## ScInN2 (R-3m), +1% biaxial strain in the (0001) plane
DFT-PBEsol results
remark: without LO-TO splitting
top zone-centre optical mode: 597 cm⁻¹

## A-type La$_2$O$_3$, biaxially strained by +1.5% in the (10$\bar{1}$0) plane, cell otherwise fixed
DFT-PBEsol results
remark: without LO-TO splitting
top zone-centre optical mode: 428 cm⁻¹
experiment: unstrained La2O3 (P-3m1): highest zone-centre phonon = 408 cm⁻¹ (single crystal, Raman spectroscopy)

## SnSi$_3$CGe$_3$ (Pmm2)
GFN1-xTB (tight binding) results
remark: without LO-TO splitting
top zone-centre optical mode: 538 cm⁻¹

## H-LaBO3 (P21/m)
MACE-MPA-0 (machine-learned potential) results
remark: without LO-TO splitting
top zone-centre optical mode: 1230 cm⁻¹

## Cs$_2$ZrF$_4$Cl$_2$ (P4/mmm)
PET-MAD-S 1.6 (machine-learned potential) results
remark: doubtful: it relaxed to a cell whose proportions differ from the given one's by over 8%; without LO-TO splitting
top zone-centre optical mode: 568 cm⁻¹

## MgSnS2 (P4/mmm)
DFT-PBEsol results
remark: without LO-TO splitting
top zone-centre optical mode: 184 cm⁻¹

## Hf$_3$S$_4$Se$_2$ (P$\bar{3}$m1), +1% biaxial strain parallel to (0001)
PBE+D3(BJ) results
remark: without LO-TO splitting
top zone-centre optical mode: 320 cm⁻¹

## Li$_4$NbAu$_3$O$_8$ (C2/m)
SevenNet-l3i5 (machine-learned potential) results
remark: without LO-TO splitting
top zone-centre optical mode: 613 cm⁻¹

## Al$_2$PAs (P3m1), +1.5% biaxial strain parallel to (0001)
DFT-r2SCAN results
remark: without LO-TO splitting
top zone-centre optical mode: 463 cm⁻¹

## Sr$_2$InTaO$_6$ (I4/m), in the Sr$_2$GaTaO$_6$ lattice
DFT-PBEsol results
remark: without LO-TO splitting
top zone-centre optical mode: 922 cm⁻¹

## TaW$_3$ (P2/m)
DFT-PBE results
remark: without LO-TO splitting
top zone-centre optical mode: 204 cm⁻¹

## ZnAl$_2$ (P$\bar{3}$m1), -3% biaxial strain parallel to (0001)
DFT-PBE results
remark: doubtful: the k-mesh, or the interpolation on it, may be too coarse; without LO-TO splitting
top zone-centre optical mode: 258 cm⁻¹

## MgB2ZrO6 (R-3)
DFT-PBEsol results
remark: without LO-TO splitting
top zone-centre optical mode: 1217 cm⁻¹

## Li$_2$CuBi (Fm$\bar{3}$m), under an applied pressure of 4 GPa
DFT-PBEsol results
remark: without LO-TO splitting
top zone-centre optical mode: 365 cm⁻¹

## HfO$_2$ (P4$_2$/nmc), uniaxial strain ε = +1% along [001]
PET-OMat-S (machine-learned potential) results
remark: without LO-TO splitting
top zone-centre optical mode: 659 cm⁻¹
experiment: unstrained HfO2 (P21/c): highest zone-centre phonon = 773 cm⁻¹ (Raman scattering)

## GeZrN2 (P4/mmm)
DFT-PBEsol results
remark: without LO-TO splitting
top zone-centre optical mode: 456 cm⁻¹

## wurtzite HgTe, -0.75% biaxial strain parallel to (11$\bar{2}$0)
PET-MAD-S 1.6+D3(BJ) (machine-learned potential) results
remark: without LO-TO splitting
top zone-centre optical mode: 145 cm⁻¹
experiment: HgTe (zinc blende, F-43m): highest zone-centre phonon = 116 cm⁻¹ (film, 1.5 K, resonant Raman scattering)

## 1T-TaSe$_2$ (P$\bar{3}$m1), -2.25% biaxial strain parallel to (0001)
rev-vdW-DF2 results
remark: without LO-TO splitting
top zone-centre optical mode: 268 cm⁻¹

## La$_3$YAl$_4$O$_{12}$ (Im$\bar{3}$m), under an applied pressure of 3 GPa
DFT-PBEsol results
remark: without LO-TO splitting
top zone-centre optical mode: 778 cm⁻¹

## CdZnTe$_2$ (R3m)
DFT-PBE results
remark: without LO-TO splitting
top zone-centre optical mode: 164 cm⁻¹

## rock-salt ScSb
DFT-PBE results
remark: without LO-TO splitting
top zone-centre optical mode: 208 cm⁻¹

## BaSrSn (Imm2)
MACE-MPA-0 (machine-learned potential) results
remark: without LO-TO splitting
top zone-centre optical mode: 107 cm⁻¹

## CaSe$_3$ (Pmm2)
SevenNet-0 (machine-learned potential) results
remark: without LO-TO splitting
top zone-centre optical mode: 223 cm⁻¹

## LiAgB$_2$C$_2$ (P$\bar{3}$m1)
DFT-r2SCAN results
remark: without LO-TO splitting
top zone-centre optical mode: 1123 cm⁻¹